| crystal | space group | case | functional | volume [Å³ per atom] | experimental value |
|---|---|---|---|---|---|
| bcc Ta | - | (111) in-plane biaxial strain of -0.5% | LDA | 17.1 | unstrained Ta (Im-3m): volume 18.06 Å³/atom (diffraction) |
| tetragonal ordered In₂.₅Ga₀.₅S₄ | I4̄, tetragonal | pressure: 8 GPa | r2SCAN+SOC | 19.3 | - |
| tetragonal LaAu₄ | I4/mmm, tetragonal | - | HSE06 | 21.8 | - |
| tetragonal Ti₄C | I4₁/amd, tetragonal | - | HSE06 | 14.2 | - |
| rutile RuO₂ | - | - | PBEsol | 10.3 | volume 10.46 Å³/atom (diffraction) |
| tetragonal TiCuAl₂ | P4/mmm, tetragonal | - | mBEEF | 14.4 | - |
| monoclinic Ti₈Zn₃Pt | C2/m, monoclinic | - | SOGGA | 15.5 | - |
| tetragonal Nb₂Zn | P4/nmm, tetragonal | - | r2SCAN+SOC | 17.0 | - |